Calculated properties

Compound & Symmetry & System & Method & Remark & Result & experiment \\
\hline
PbSi$_5$C$_6$ & P3m1, No. 156 & - & GFN1-xTB (tight binding) & - & cell volume per atom 12 Å³ per atom & - \\
Zn$_4$CdSSe$_4$ & R3m, No. 160 & +1.5% axial strain in the [0001] direction & PET-OMAD-S (machine-learned potential) & - & cell volume per atom 23 Å³ per atom & - \\
GeSi$_5$C$_6$ & P3m1, No. 156 & - & PET-MAD-S 1.6 (machine-learned potential) & - & ΔE$_f$ -0.2 eV/atom & - \\
In$_4$Ag$_3$Sb & Pm, No. 6 & - & r2SCAN & doubtful: it includes the strain energy of another functional's geometry & ΔE$_f$ 0.0 eV/atom & - \\
TaBiCa$_2$O$_6$ & I4/m, No. 87 & - & PBEsol & - & cell volume per atom 14 Å³ per atom & - \\
Sn$_2$Hf & P6$_2$22, No. 180 & +2.4% (0001) biaxial strain & PBE & doubtful & strain energy per atom 15.81 meV atom⁻¹ & - \\
InScO$_3$ & R$\bar{3}$, No. 148 & - & HSE06 & - & calculated minimum direct energy gap 4.615 eV & - \\
MoSe$_2$ & - & 2D sheet, +1.2% in-plane uniaxial strain perpendicular to the shortest lattice vector & PW91 & - & electron effective mass 0.51 m_0 & - \\
Mn2SbCl & P4mm & - & vdW-DF-cx & - & magnetic moment per atom 0.0 μB per atom & - \\
ordered PbS$_{0.25}$Se$_{0.75}$ & I4/mmm, No. 139 & +2.25% uniaxial deformation along [001], cell otherwise fixed & PBEsol & - & mean nearest-neighbour (NN) spacing 3.018 Å; minimum distance from Se to its nearest neighbors 3.028 Å; longest Se bond length in the first coordination shell 3.207 Å & - \\
BaCaHf$_{2}$O$_{6}$ & No. 38 & - & SevenNet-0 (machine-learned potential) & - & cell volume per atom 14 Å³ per atom & - \\
GaInS$_3$ & Cm, No. 8 & - & HSE06@PBE & - & calculated minimum direct energy gap 2.196 eV & GaInS3 (P61): band gap = 2.73 eV (imaging spectroscopic ellipsometry) \\